Calculations on chalcopyrite cadmium silicon arsenide (space group I-42d, tetragonal) (start: r²SCAN) with G0W0@r²SCAN yield a minimum direct band gap E_g (G0W0 on r2SCAN) of 1.57 eV and a G₀W₀/r²SCAN gap difference E_g(direct) − E_g(fundamental) of 0.00 eV. In experiments on it, the band gap is 1.55 eV (chalcopyrite, 298 K, direct).
With G0W0@r²SCAN, we obtain for Al2GeTe (space group I-42d, tetragonal) a minimum direct band gap E_g (G0W0 on r2SCAN) of 1.88 eV and a G₀W₀/r²SCAN gap difference E_g(direct) − E_g(fundamental) of 0.00 eV.
With G0W0@r²SCAN, we obtain for Cd2Ge2As3P (space group C2, monoclinic) a minimum direct band gap E_g (G0W0 on r2SCAN) of 0.67 eV and a G₀W₀/r²SCAN gap difference E_g(direct) − E_g(fundamental) of 0.00 eV.
With G0W0@r²SCAN, we obtain for Cs2HgSiTe4 (space group I-42m, tetragonal) a minimum direct band gap E_g (G0W0 on r2SCAN) of 2.43 eV and a G₀W₀/r²SCAN gap difference E_g(direct) − E_g(fundamental) of 0.25 eV.
With G0W0@r²SCAN, we obtain for Ag2CdGeTe4 (space group I-4, tetragonal) a minimum direct band gap E_g (G0W0 on r2SCAN) of 0.74 eV and a G₀W₀/r²SCAN gap difference E_g(direct) − E_g(fundamental) of 0.00 eV.
With G0W0@r²SCAN, we obtain for lithium zirconium nitride (space group P-3m1, trigonal) (start: r²SCAN) a minimum direct band gap E_g (G0W0 on r2SCAN) of 3.68 eV and a G₀W₀/r²SCAN gap difference E_g(direct) − E_g(fundamental) of 0.74 eV.
Calculations on Li2B2Se5 (space group C2/c, monoclinic) (start: r²SCAN) with G0W0@r²SCAN yield a minimum direct band gap E_g (G0W0 on r2SCAN) of 3.15 eV and a G₀W₀/r²SCAN gap difference E_g(direct) − E_g(fundamental) of 0.22 eV.
With G0W0@r²SCAN, we obtain for rhombohedral yttrium oxyfluoride a minimum direct band gap E_g (G0W0 on r2SCAN) of 7.62 eV and a G₀W₀/r²SCAN gap difference E_g(direct) − E_g(fundamental) of 0.00 eV. Measurements on it find a band gap of 7.2 eV (powder).
Calculations on Ba4Bi2O9 (space group P-1, triclinic) with G0W0@r²SCAN yield a minimum direct band gap E_g (G0W0 on r2SCAN) of 2.56 eV and a G₀W₀/r²SCAN gap difference E_g(direct) − E_g(fundamental) of 0.02 eV.
Calculations on BaTa2O6 (space group Pbam) (start: r²SCAN) with G0W0@r²SCAN yield a minimum direct band gap E_g (G0W0 on r2SCAN) of 5.55 eV and a G₀W₀/r²SCAN gap difference E_g(direct) − E_g(fundamental) of 0.67 eV. When BaTa2O6 (tetragonal, P4/mbm) is measured, the band gap is 3.8 eV.
Calculations on indium phosphide with G0W0@r²SCAN yield a minimum direct band gap E_g (G0W0 on r2SCAN) of 1.39 eV and a G₀W₀/r²SCAN gap difference E_g(direct) − E_g(fundamental) of 0.00 eV. When InP (F-43m) is measured, the band gap is 1.35 eV (sphalerite, at Γ).
Calculations on calcium orthostannate (space group Pbam, orthorhombic) with G0W0@r²SCAN yield a minimum direct band gap E_g (G0W0 on r2SCAN) of 5.21 eV and a G₀W₀/r²SCAN gap difference E_g(direct) − E_g(fundamental) of 0.03 eV. As measured, it has a band gap of 5.05 eV.